Computed values

Crystal, Symmetry, expt., Functional, Result
SrAgP, P6_3/mmc, volume = 23.09 Å³/atom (diffraction), r²SCAN, average volume per atom 23.3 Å³ per atom
ZrGe2O6, P-31m, -, r²SCAN, compression modulus 236 GPa
KNiTiS3(011) slab, P2_1/m, -, r²SCAN, surface energy σ 0.44 J m-2
Gd3Ag4Cd2, Amm2, -, r²SCAN, shear modulus μ 20 GPa; Young's modulus (Y) 55 GPa
KBi2CuS4, Cmc21, -, r²SCAN, theoretical energy gap 0.88 eV
thortveitite-type In2Ge2O7(20-1) slab, -, -, r²SCAN, surface energy σ 1.11 J m-2
Cr3AsN, I4/mcm, volume = 11.59 Å³/atom (diffraction), r²SCAN, average volume per atom 11.9 Å³ per atom
Cs3OI, P6_3/mmc, -, r2SCAN+rVV10, shear modulus μ 7 GPa; Young's modulus (Y) 18 GPa
YNiAl5, Cmcm, -, r²SCAN, compression modulus 81 GPa
KSbO3, R-3, -, AFQMC on cohesion (against r2SCAN), cohesive energy correction ΔE_coh from AFQMC -0.02 eV per atom
PuNi3-type YNi3, -, -, r²SCAN, heat of formation -0.35 eV per atom
α-SrAl2O4, -, "formation enthalpy = -2338.9 kJ/mol (α, 298 K)", r²SCAN, heat of formation -3.32 eV per atom
KNaSe3, Cmc2_1, -, the RPA on a reaction (on r2SCAN's orbitals), RPA reaction energy for release of solid Se -0.14 eV per Se atom
La2Ru, Pnma, -, r²SCAN, compression modulus 47 GPa
MnFe2Al3, Pmmm, -, r²SCAN, density ρ 5.21 g/cc; decomposition energy ΔEd (compound minus competing phases) 29 meV atom⁻¹; E_coh per atom 4.14 eV per atom; electronic DOS g(EF) 0.44 per eV per atom
Bi3Sb2Te2, C2/m, -, r2SCAN+rVV10, magnetization M 0.00 μB/atom